The (100) surface of CaInO2Cl (C2/m) (10.8 Å film) was studied in HISS, where its calculated min. direct gap equals 4.069 eV. BaMgS2O8 (R-3) was studied in HSE06, where its hole effective mass m_h* harmonically averaged over directions equals 2.735 mₑ. Mo₈WNb₂ (#12) was studied in MACE-MPA-0 (machine-learned potential), where its G_VRH equals 107.4 GPa, its E_Hill equals 287.8 GPa, its Poisson's ratio (Hill) equals 0.340, its longitudinal acoustic velocity (polycrystalline average) equals 6.458 km s⁻¹, its v_t (polycrystal) equals 3.180 km s⁻¹ and its θ_D from elastic constants equals 420.4 K. Within r2SCAN+D3(BJ), Re₂Mo₃S₁₀ (#8) is found to have a V/N of 17.8 Å³ per atom. An Al_Ni⁰ center (site 1 of 4) in Al₆CuNi₄Pt (#99) (24-atom supercell, referenced to the pure elements) was studied in PBEsol, where its energy of formation equals 2.08 eV. Within B3PW91, a Rh_Zn center in spinel Ga₂ZnO₄ (#227) (25% Rh substitution) is found to have a calculated widest gap in the density of states around E_F of 2.939 eV, a calculated E_LUMO − E_HOMO of 2.939 eV, a total spin magnetic moment of the cell of 3 Bohr magnetons and a maximum site-projected spin moment of 2.281 Bohr magnetons. Cd substituting for Rh in CsCl-type RhIn (Pm-3m) (1 in 16) was studied in HSE06, where its D(E) averaged from about 0.4 eV below to about 0.4 eV above E_F equals 0.424 states/eV per atom. Within PBEsol, a neutral Be vacancy (14-fold site) in Be12Nb (I4/mmm) (52-atom cell, Nb-rich) is found to have an energy of formation of 1.58 eV. Within PBEsol, TaV2Ni6Zn3 (Cmmm) is found to have a V/N of 11.9 Å³ per atom. Within r²SCAN, V substituting for Ti in Gd2Ti2O7 (Fd-3m) (1 in 8) is found to have a substitution energy of 2.29 eV. Within PET-MAD-S 1.6 (machine-learned potential), orthorhombic ZrCaO₃ is found to have a V/N of 12.9 Å³ per atom. When it is measured, the volume is 12.87 Å³/atom (diffraction). Within r²SCAN, a Sn_Al center (next to 4 Sb) in Al₃In₄As₂Sb₅ (#8) (1/9 substitution) is found to have a cell parameter a of 7.713 Å, a lattice parameter b of 4.454 Å, a cell parameter along the c axis of 25.54 Å, a mean distance between the dopant and its 4 nearest neighbours of 2.878 Å and a relative variation of the volume per atom of 1.387 %.